{"compound": "La3CuGeS7", "space_group": "P63", "observed": "band gap = 2.57 eV (hexagonal, approximate)", "method": "PBEsol", "calculated energy band gap [eV]": 1.7}
{"compound": "Ag1 Nb1 O4 Rb2", "space_group": "I4̄2m, #121", "method": "PBEsol", "remark": "without LO-TO splitting", "ω_max(Γ) [cm^-1]": 774}
{"compound": "Co4 Fe5 Ni1", "space_group": "P4/mmm, #123", "method": "MACE-MPA-0 (machine-learned potential)", "isotropic shear modulus μ (Hill approximation) [GPa]": 92.59, "Hill-averaged Young's modulus [GPa]": 240.4, "single-crystal elastic constant C11 [GPa]": 269.9, "single-crystal elastic constant C12 [GPa]": 166.1, "single-crystal elastic constant C13 [GPa]": 163.7, "single-crystal elastic constant C33 [GPa]": 259.1}
{"compound": "Hf2 O8 Ti1 W1", "space_group": "C222, #21", "method": "PET-OMat-S (machine-learned potential)", "V/N [Å³/atom]": 13}
{"compound": "Cd1 Mo1 O5 Sr2", "space_group": "Immm, #71", "method": "vdW-DF2", "V/N [Å³/atom]": 17}
{"compound": "Au2 Bi1 In5 Ni2", "space_group": "P3m1, #156", "method": "r2SCAN", "formation energy [eV atom⁻¹]": -0.1}
{"compound": "Ir1 Ni1 Sn2 Sr1", "space_group": "P4/nmm, #129", "method": "OFR2", "DOS within ~0.2 eV of EF [states/eV per atom]": 0.612}
{"compound": "Pb1 Pd5 Sb1", "space_group": "P4/mmm, #123", "method": "LDA", "calculated energy band gap [eV]": 0.0}
{"compound": "Cr1 Cu1 In2 S4", "space_group": "Amm2, #38", "method": "MACE-MPA-0 (machine-learned potential)", "remark": "without LO-TO splitting", "ω_max(Γ) [cm^-1]": 262}
{"compound": "α-cristobalite germanium(IV) oxide", "system": "ε_[110] = -2.4%, uniaxial", "observed": "unstrained GeO2 (rutile, P42/mnm): band gap = 4.68 eV (10 K, optical absorption)", "method": "evGW0@r2SCAN", "calculated energy band gap [eV]": 6.7}
{"compound": "CoPt5Zn4", "space_group": "P4/mmm", "system": "+1% biaxial strain in the (001) plane, other dimensions held", "method": "SevenNet-0 (machine-learned potential)", "strain energy per atom [meV per atom]": 3.481, "avg. in-plane stress (+ = tension) [GPa]": 3.723}
{"compound": "Ba1 Cs1 P1", "space_group": "F4̄3m, #216", "method": "r2SCAN", "V/N [Å³/atom]": 42}